{"formula": "GaAg2O3", "sg": "P6_3/mcm, No. 193", "xc": "DFT (r2SCAN)", "formation energy [eV/atom]": -0.95}
{"formula": "Zr6NaC2", "sg": "P-3m1, No. 164", "xc": "DFT (r2SCAN)", "formation energy [eV/atom]": -0.43}
{"formula": "Zr5Sc2GeSe14", "sg": "P1, No. 1", "xc": "DFT (r2SCAN)", "formation energy [eV/atom]": -1.51}
{"formula": "Au17Zr36C18P", "sg": "P-6m2, No. 187", "xc": "DFT (r2SCAN)", "formation energy [eV/atom]": -0.78}
{"formula": "CsFe14Co12Ga4", "sg": "P4/mmm", "xc": "DFT (r2SCAN)", "formation energy [eV/atom]": -0.14}
{"formula": "BaIrAs3", "sg": "I4mm", "xc": "DFT (r2SCAN)", "formation energy [eV/atom]": -0.67}
{"formula": "Pd6SrNaSi", "sg": "F-43m, No. 216", "xc": "DFT (r2SCAN)", "formation energy [eV/atom]": -0.52}
{"formula": "ScV2O4", "sg": "R3m", "xc": "DFT (r2SCAN)", "formation energy [eV/atom]": -2.93}
{"formula": "BiK3O3", "sg": "I-43m, No. 217", "xc": "DFT (r2SCAN)", "formation energy [eV/atom]": -1.52}
{"formula": "YTaSb2O7", "sg": "C2221", "xc": "DFT (r2SCAN)", "formation energy [eV/atom]": -2.45}
{"formula": "ZrCr2Te4", "sg": "C2/m, No. 12", "xc": "r2SCAN+rVV10", "formation energy [eV/atom]": -0.65}
{"formula": "AlNdCaO4", "sg": "Cmcm, No. 63", "xc": "DFT (r2SCAN)", "formation energy [eV/atom]": -3.46}
{"formula": "ZnCu2SiTe4", "sg": "Pmn2_1, No. 31", "xc": "hybrid DFT (HSE06)", "formation energy [eV/atom]": -0.31}
{"formula": "Ga2FeO4", "sg": "I4_1/amd, No. 141", "xc": "r2SCAN+U", "formation energy [eV/atom]": -1.99}
{"formula": "Ni10KGe5", "sg": "P4/m, No. 83", "xc": "DFT (r2SCAN)", "formation energy [eV/atom]": -0.14}
{"formula": "CuAu-ordered GaSb0.5As0.5", "xc": "r2SCAN+rVV10", "formation energy [eV/atom]": -0.29}
{"formula": "Cd14GeTe16", "sg": "P1", "xc": "r2SCAN+rVV10", "formation energy [eV/atom]": -0.45}
{"formula": "strontium dicarbide-II", "sg": "C2/c, No. 15", "measured": "SrC2 (tetragonal, I4/mmm): formation enthalpy -84.5 kJ/mol (298 K)", "xc": "r2SCAN+rVV10", "formation energy [eV/atom]": -0.14}
{"formula": "orthorhombic LuFeO3", "sg": "Pnma", "xc": "DFT (r2SCAN)", "formation energy [eV/atom]": -2.77}
{"formula": "W3Ti2SbAs9", "sg": "C2/m, No. 12", "xc": "DFT (r2SCAN)", "formation energy [eV/atom]": -0.31}
{"formula": "NbNaS2", "sg": "P6_3/mmc, No. 194", "xc": "DFT (r2SCAN)", "formation energy [eV/atom]": -1.43}
{"formula": "BiSnMo2W15V5", "sg": "I4mm, No. 107", "xc": "DFT (r2SCAN)", "formation energy [eV/atom]": -0.01}
{"formula": "carborundum", "sg": "P3m1, No. 156", "measured": "SiC (F-43m): formation enthalpy -73.1 kJ/mol (give or take 0.033, at 298 K)", "xc": "DFT (r2SCAN)", "formation energy [eV/atom]": -0.25}
{"formula": "Al2InTe3", "sg": "C2/m, No. 12", "xc": "HSE06+D3", "formation energy [eV/atom]": -0.38}